First-principles data

We ran DFT-PBEsol on B5P2AsSb2 (space group R3m) and found that its harmonic average of the effective mass of holes over crystal directions is 0.256 m0.
When SrSbAsO6 (space group P312, no. 149) is calculated with hybrid DFT (HSE06), the theoretical largest energy gap near the Fermi level is 5.052 eV and the theoretical energy gap between occupied and unoccupied states is 5.052 eV.
When MgTiIrPt (space group I-4m2, no. 119) is calculated with DFT (r2SCAN), the volume per atom is 15.0 Å3/atom.
When Zr6Ru2LiZn3 (space group I4mm) is calculated with DFT (r2SCAN), the formation energy from the elements is -0.35 eV per atom.
When neutral Zn_Rh in Sc2Rh4ZnGa (space group P4/mmm, no. 123) (pure-element reservoirs, 32-atom supercell) is calculated with r2SCAN+SOC (remark: doubtful: it includes the strain energy of another functional's geometry), the defect formation enthalpy ΔHf is 1.34 eV.
We ran HSE12s on FeIr4Co3 (space group C2/m) and found that its electronic DOS in a window of about ±0.4 eV centered on the Fermi energy is 0.526 states/eV per atom, its spin polarization near the Fermi level is -7.52 % and its largest single-site spin moment (m_max) is 3.732 Bohr magnetons.
We ran r2SCAN+SOC on neutral V_Sn in Pd9Sn2Bi (space group P4/mmm, no. 123) (24-atom host supercell) and found that its electronic DOS in a window of about ±0.4 eV centered on the Fermi energy is 0.570 states/eV per atom.
We ran vdW-DF2 on IrPt2NiAl4 (space group Fmm2) and found that its electronic DOS in a window of about ±0.4 eV centered on the Fermi energy is 0.338 states/eV per atom.
We ran SevenNet-l3i5 (machine-learned potential) on tetragonal rutile tin dioxide and found that its volume per atom is 12.6 Å3/atom. In experiments on SnO2 (P42/mnm), the volume is 11.91 Å³/atom (diffraction).
When a sheet of HfSTe (space group Pm, no. 6) (number of layers: 2) is calculated with rev-vdW-DF2, the work function is 5.12 eV.
We ran HSE03 on SrMg5 (space group P4/mmm, no. 123) and found that its electronic DOS in a window of about ±0.4 eV centered on the Fermi energy is 0.440 states/eV per atom.
We ran TASK on Mo_Ti in geikielite (magnesium titanate) (1-in-8 replacement) and found that its M_tot per cell is 2 Bohr magnetons and its largest single-site spin moment (m_max) is 1.681 Bohr magnetons.
When neutral V_Ba in BaTiO3 (barium titanate) (space group Pm, no. 6) (pure-element reservoirs, 30-atom supercell) is calculated with DFT-PBEsol (remark: doubtful), the defect formation enthalpy ΔHf is 9.10 eV.
We ran DFT-PBEsol on Sn_Ti (site 1 of 2) in ZrTi2NbN4 (space group P4mm, no. 99) (1-in-8 replacement) and found that its electronic DOS in a window of about ±0.4 eV centered on the Fermi energy is 0.417 states/eV per atom.
When neutral Lu_i in LuPdSn (space group P31m, no. 157) (pure-element reservoirs, 27-atom supercell) is calculated with SevenNet-0 (machine-learned potential) (remark: doubtful: it relaxed to a cell whose proportions differ from the given one's by over 8%), the defect formation enthalpy ΔHf is 2.38 eV.
When Pb3SnO6 (11-20) (space group R-3, no. 148) (film 5.9 angstroms in thickness) is calculated with DFT-PBEsol, the E_vac − E_CBM is 3.89 eV.
When a neutral P-on-In antisite (4-fold site) in In2Al2N3P (space group P3m1) (32-atom cell) is calculated with DFT-PBEsol, the electronic DOS in a window of about ±0.4 eV centered on the Fermi energy is 0.113 states/eV per atom.
When La3Ni4Si2 (010) (space group C2/m, no. 12) (film 4.0 angstroms in thickness) is calculated with r2SCAN+rVV10, the surface formation energy is 1.45 J m⁻².
We ran SevenNet-l3i5 (machine-learned potential) on neutral Zr_Ta in ZrTiTa2Si8 (space group Amm2, no. 38) (pure-element reservoirs, 36-atom supercell) and found that its defect formation enthalpy ΔHf is -0.73 eV.
When a neutral Sc vacancy (14-fold site) in Sc6NiGa2 (space group P-62m) (27-atom cell) is calculated with DFT (r2SCAN) (remark: doubtful), the electronic DOS in a window of about ±0.4 eV centered on the Fermi energy is 0.832 states/eV per atom, the spin polarization near the Fermi level is 28.26 % and the M_tot per cell is 5.375 Bohr magnetons.
We ran DFT-PBEsol on Cl substituting for O (3-fold site) in BaV3O8 (space group R-3) (1 in 24) and found that its substitutional energy is 1.93 eV.
We ran DFT-PBEsol on YRu2GeSi (100) (space group I4mm, no. 107) (film 6.2 angstroms in thickness) and found that its work function is 4.43 eV.
When AuSnBi (space group P3m1, no. 156) is calculated with hybrid DFT (HSE06) (remark: doubtful: it includes the strain energy of another functional's geometry), the formation energy from the elements is 0.01 eV per atom.
When B2PSb (11-20) (space group R3m, no. 160) (film 6.9 angstroms in thickness) is calculated with rev-vdW-DF2 (remark: doubtful: it includes the strain energy of another functional's geometry), the surface formation energy is 1.24 J m⁻².
We ran optB86b-vdW on F_O (next to 3 Na, 2 Ni and 1 Pb) in Na2NiPbO4 (space group P2/m, no. 10) (25% F-doped) and found that its M_tot per cell is 0.926 Bohr magnetons and its largest single-site spin moment (m_max) is 0.310 Bohr magnetons.
We ran r2SCAN+SOC on S substituting for P in rock-salt ScP (space group Fm-3m) (1 in 27) and found that its electronic DOS in a window of about ±0.4 eV centered on the Fermi energy is 0.116 states/eV per atom.
We ran DFT-PBEsol on a neutral Zn-on-Sn antisite (site 2 of 2) in MgZnSn3O8 (space group Cm) (26-atom cell, from the pure elements) and found that its defect formation enthalpy ΔHf is 4.38 eV.
We ran DFT (r2SCAN) on Rh2Pt5 (100) (space group C2/m, no. 12) (film 8.6 angstroms in thickness) and found that its electronic DOS in a window of about ±0.2 eV centered on the Fermi energy is 1.708 states/eV per atom.
We ran DFT-PBEsol on Y3ScAl4 (space group P4/mmm, no. 123) and found that its softest optical mode frequency at q = 0 (negative if unstable) is 90.02 1/cm.
When PdAgCu4Sn2 (space group Pm, no. 6) is calculated with optPBE-vdW, the electronic DOS in a window of about ±0.4 eV centered on the Fermi energy is 0.308 states/eV per atom.
We ran r2SCAN+SOC on neutral Pt_Ge in Zr6PtGe2 (space group P31m, no. 157) (27-atom host supercell) and found that its electronic DOS in a window of about ±0.4 eV centered on the Fermi energy is 0.909 states/eV per atom.
We ran DFT (r2SCAN) on RuAl8 (101) (space group I4/mmm, no. 139) (film 14.2 angstroms in thickness) and found that its mean NN distance is 2.651 angstrom, its separation of the film's two opposite outermost atomic planes is 12.85 angstrom and its shortest interatomic distance is 2.566 angstrom.